Relaxed structures from a DFT study of β-Ga2O3 (C2/m) with La on 1.67% of the Ga sites (6.3×10²⁰ cm⁻³); periodic array of neutral dopants, site beside 6 O, at the undoped r2SCAN lattice

They can include metastable forms, forms that only their symmetry keeps from distorting, and reference structures, such as a clean host or a free molecule. Many lattices were held, and may come from another functional.

A doped cell (59 Ga, 1 La and 90 O atoms), relaxed in r2SCAN on the undoped crystal's lattice:
150
Lattice="7.5168 7.5993 -5.6385 7.5168 -7.5993 -5.6385 -10.8679 0 -5.6456" pbc="T T T"
Ga 4.854 -0.004 -15.249
O 1.575 -0.005 -14.708
O 5.328 -0.011 -13.485
Ga 2.053 3.032 -12.955
Ga 2.051 -3.036 -12.938
Ga 2.051 -0.004 -12.938
O 3.057 -1.52 -12.679
O 9.199 -0.012 -12.664
O 3.047 1.513 -12.667
Ga -1.135 -3.031 -12.324
Ga 4.956 -1.52 -12.324
Ga -1.135 -0.009 -12.324
Ga 11.105 -0.003 -12.339
Ga 4.955 1.511 -12.334
Ga -1.117 3.006 -12.3
O 0.739 -3.034 -11.621
O 6.864 -1.52 -11.643
O 0.739 -0.005 -11.621
O 12.979 -0.002 -11.589
O 6.872 1.474 -11.642
O 0.746 3.024 -11.614
O -1.306 -4.549 -10.917
O 4.799 -3.027 -10.942
O -1.309 -1.52 -10.929
O 10.939 -1.52 -10.949
O 4.799 -0.013 -10.942
O -1.306 1.51 -10.917
O 10.938 1.516 -10.92
O 4.785 2.996 -10.94
O -1.341 4.578 -10.93
Ga 6.71 -3.004 -10.257
Ga 6.71 -0.036 -10.257
Ga 6.704 2.928 -10.251
Ga 0.576 -4.554 -10.218
Ga 0.572 -1.52 -10.225
Ga 12.807 -1.52 -10.209
Ga 0.576 1.514 -10.218
Ga 12.805 1.521 -10.218
Ga 0.549 4.554 -10.236
O -3.651 6.079 -9.971
O -3.669 -6.092 -9.902
O 2.476 -4.552 -9.895
O -3.63 -3.037 -9.915
O 8.623 -3.029 -9.91
O 2.476 -1.52 -9.904
O -3.63 -0.003 -9.915
O 8.623 -0.011 -9.91
O 2.476 1.512 -9.895
O -3.669 3.052 -9.902
O 8.642 3.063 -9.864
O 2.443 4.527 -9.895
Ga 3.483 -6.07 -9.614
Ga -2.658 -4.576 -9.634
Ga 3.479 -3.036 -9.625
Ga -2.628 -1.52 -9.614
Ga 9.628 -1.52 -9.615
Ga 3.479 -0.004 -9.625
Ga -2.658 1.536 -9.634
Ga 9.61 1.51 -9.608
Ga 3.483 3.031 -9.614
Ga -2.662 4.564 -9.611
Ga 3.374 6.079 -9.646
O 0.181 -6.077 -9.071
O -5.944 -4.546 -9.094
O 6.356 -4.47 -9.084
O 0.206 -3.037 -9.073
O -5.931 -1.52 -9.108
O 6.336 -1.52 -9.084
O 0.206 -0.003 -9.073
O 6.356 1.43 -9.084
O -5.944 1.506 -9.094
O 0.181 3.038 -9.071
O -5.942 4.564 -9.069
O 0.198 6.079 -9.081
O 6.19 4.163 -8.876
O -2.219 -4.584 -7.862
O 3.946 -3.031 -7.855
O 3.946 -0.008 -7.855
O -2.219 1.544 -7.862
O 3.985 6.079 -7.892
O 3.894 -6.072 -7.831
O 10.111 -4.545 -7.839
O -2.152 -1.52 -7.844
O 10.108 -1.52 -7.843
O 10.111 1.505 -7.839
O 3.894 3.032 -7.831
O 10.144 4.528 -7.776
O -2.188 4.57 -7.847
Ga 0.695 -6.083 -7.309
Ga 6.834 -4.541 -7.32
Ga 0.676 -3.063 -7.304
Ga -5.458 -1.52 -7.324
Ga 6.83 -1.52 -7.321
Ga 0.676 0.023 -7.304
Ga -5.464 1.527 -7.316
Ga 6.834 1.502 -7.32
Ga 0.695 3.043 -7.309
Ga 0.676 6.079 -7.312
Ga 6.819 4.459 -7.185
O 7.761 6.079 -7.217
O -4.471 -3.05 -7.059
O -4.471 0.01 -7.059
O 1.689 -4.567 -7.007
O 7.834 -3.028 -7.016
O 1.643 -1.52 -6.979
O 7.834 -0.012 -7.016
O 1.689 1.527 -7.007
O -4.47 3.047 -7.029
O 1.683 4.571 -7.026
O 7.865 -6.024 -6.945
O 7.865 2.985 -6.945
Ga 3.602 -4.56 -6.696
Ga -2.565 -3.057 -6.706
Ga -8.665 -1.52 -6.695
Ga 3.583 -1.52 -6.698
Ga -2.565 0.018 -6.706
Ga 3.602 1.52 -6.696
Ga -8.634 1.554 -6.661
Ga -2.561 3.049 -6.695
Ga 3.588 4.563 -6.7
O -0.683 -3.219 -6.052
O -0.683 0.179 -6.052
O 5.508 -4.583 -6.011
O -6.772 -1.52 -5.987
O 5.502 -1.52 -6.014
O -6.771 1.535 -5.976
O 5.508 1.543 -6.011
O -0.645 3.086 -6.003
O 5.462 4.562 -5.951
O -2.89 -1.52 -5.383
O 3.496 -3.079 -5.332
O -8.858 -0.018 -5.292
O 3.496 0.04 -5.332
O -2.732 1.563 -5.301
O 3.421 3.044 -5.282
Ga 5.357 -3.039 -4.629
Ga -6.968 0.005 -4.598
Ga 5.357 -0.001 -4.629
Ga -0.813 1.631 -4.613
Ga 5.288 3.039 -4.58
La -0.745 -1.52 -4.293
O -5.073 0.032 -4.256
O 1.495 -1.52 -4.219
O 1.125 1.497 -4.226
Ga 2.093 3.05 -3.97
Ga 2.293 -3.116 -3.931
Ga 2.293 0.076 -3.931
O -1.327 0.397 -3.238
O 2.628 0.032 -2.138
Ga -0.697 0.1 -1.546
